Simulation summary

| compound | symmetry | system | theory | remark | result | measured |
|---|---|---|---|---|---|---|
| Ta6Zn2GaAl3 | C2 | - | SevenNet-0 (machine-learned potential) | - | G$_H$ 25.09 GPa; polycrystalline Young's modulus (Hill) 71.24 GPa; ω$_{max}$(Γ) of the simulation cell 324.3 1/cm; Voigt-Reuss-Hill Poisson ratio ν$_{VRH}$ 0.420; longitudinal wave velocity of the polycrystalline aggregate 3.978 km s⁻¹; v$_t$ (polycrystal) 1.480 km s⁻¹ | - |
| Au$_2$PdBa | #166 | - | PET-MAD-S 1.6 (machine-learned potential) | without LO-TO splitting | ω$_{max}$(Γ) 164 1/cm | - |
| Pd$_2$V$_2$C | #166 | - | PET-OMat-S (machine-learned potential) | without LO-TO splitting | ω$_{max}$(Γ) 710 1/cm | - |
| Ga$_6$P$_2$As$_3$Sb | #115 | (001) biaxial strain, ε = +2% | DFT-HSE06 | - | computed VBM–CBM gap 1.2 eV | - |
| boron monoselenide (BSe) | #160 | - | vdW-DF-cx | - | computed direct band gap 3.036 eV | - |
| titanium tin carbide (Ti$_2$SnC) | #160 | - | DFT (LDA) | - | D(E) averaged from about 0.2 eV below to about 0.2 eV above E$_F$ 0.431 states/eV per atom; average band velocity magnitude at E$_F$ 4.560 10⁵ m/s | - |
| SrHfPd2 | P4/mmm | - | OFR2 | - | D(E) averaged from about 0.2 eV below to about 0.2 eV above E$_F$ 0.587 states/eV per atom; average band velocity magnitude at E$_F$ 4.459 10⁵ m/s | - |
| Li2CdSnS3Se | Cm | - | DFT-HSE06 | - | average of the 4 shortest interatomic distances from the Li site 2.458 angstrom | - |
| Rh$_2$BaGeAs | #107 | (001) biaxial strain, ε = +1.5% | DFT-r2SCAN | without LO-TO splitting | ω$_{max}$(Γ) 248 1/cm | - |
| SrMg2Si2O7 | Imm2 | - | DFT-HSE06 | - | computed VBM–CBM gap 5.6 eV | - |
| Pb$_2$Ti$_3$ZrO$_4$ | #38 | - | r2SCAN+rVV10 | - | mean atomic volume 15 A^3/atom | - |
| GaCdSbSe | #160 | (0001) plane strained biaxially by -3%, remaining dimensions unchanged | MS-PBEl | - | strain energy 19.15 meV atom⁻¹; average of the two in-plane principal stresses (tension taken as positive) -3.662 GPa | - |
| GaZnAu$_2$Hg | #156 | - | DFT-PBEsol | - | heat of formation -0.1 eV/atom | - |
| CuCo$_2$W | #139 | - | DFT-HSE06 | doubtful: a missing or small moment may come from starting with too little spin, or none | heat of formation 0.5 eV/atom | - |
| AgLa$_2$Si$_3$ | #187 | - | DFT-PBEsol | - | computed VBM–CBM gap 0.0 eV | - |
| AlRu$_5$ | #189 | with the lattice vectors of Cu$_5$Al | r2SCAN+SOC | - | D(E) averaged from about 0.2 eV below to about 0.2 eV above E$_F$ 1.035 states/eV per atom | - |
| Sn$_2$InAgBa | #44 | - | DFT-HSE06 | - | mean atomic volume 29 A^3/atom | - |
| B19 AuTi martensite | - | (001) biaxial strain, ε = +1.5% | DFT-r2SCAN | - | mean atomic volume 17 A^3/atom | unstrained AuTi (Pm-3m): volume = 17.23 Å³/atom (diffraction) |
| NiTa | #129 | (001) biaxial strain, ε = +0.75% | EAM (force field) | - | lowest zone-center optical phonon frequency (negative if imaginary) 110.3 1/cm | - |
| Al$_6$Cu | #12 | - | MACE-MPA-0 (machine-learned potential) | - | mean atomic volume 16 A^3/atom | - |
| AlIn2Se2P2 | C2/m | - | mBEEF | - | mean atomic volume 23 A^3/atom | - |
| BiLiRbCs | #11 | - | DFT-r2SCAN | - | heat of formation -0.6 eV/atom | - |
| SnAg$_4$Sb | #123 | - | AM05 | doubtful | D(E) averaged from about 0.2 eV below to about 0.2 eV above E$_F$ 0.312 states/eV per atom | - |
| Ni$_6$Zr$_2$HfSc$_3$ | #12 | (001) biaxial strain, ε = +2% | DFT-HSE06 | - | computed VBM–CBM gap 0.0 eV | - |